Pd3Ni5Si8 (space group Cm), +1.5% uniaxial strain along [001]
functional: DFT (LDA)
volume: 12.7 Å³/atom

MoN₂V (space group P4/mmm, #123)
functional: DFT-PBE
volume: 9.5 Å³/atom

GeO₅SrTi (space group P2₁/c, #14)
functional: MACE-MPA-0+D3(BJ) (machine-learned potential)
volume: 12.9 Å³/atom
experiment: volume 12.75 Å³/atom (diffraction)

Ga₂NP (space group P3m1, #156)
functional: PET-OMAD-S (machine-learned potential)
volume: 15.4 Å³/atom

monoclinic CaO₆Sr₂W
functional: MACE-MPA-0 (machine-learned potential)
volume: 14.4 Å³/atom
experiment: volume 13.84 Å³/atom (293 K, diffraction)

Cs2AuAlCl6 (space group Pmn21), at 4 GPa
functional: PET-OMat-S (machine-learned potential)
volume: 25.7 Å³/atom

Co₂GeNi₂Pb (space group P3m1, #156), at 10 GPa
functional: CHGNet 0.3.0 (machine-learned potential)
volume: 13.2 Å³/atom

C₃Pb₃Si₂ (space group P3m1, #156)
functional: DFT (LDA)
volume: 16.7 Å³/atom

lutetium tantalate (LuTaO₄) (space group P-4m2, #115)
functional: SevenNet-0 (machine-learned potential)
volume: 11.2 Å³/atom
experiment: LuTaO4 (P2/c): volume 11.92 Å³/atom (diffraction)

GdAgS2 (space group R3m)
functional: MACE-MPA-0 (machine-learned potential)
volume: 26.6 Å³/atom
experiment: GdAgS2 (P21): volume 22.65 Å³/atom (diffraction)

Pb2BiNbO6 (space group Pmm2)
functional: rev-vdW-DF2
volume: 17.0 Å³/atom

AuBe5-type ZrNi5 (space group F-43m), +1.2% biaxial strain in the (111) plane
functional: DFT-PBE
volume: 12.7 Å³/atom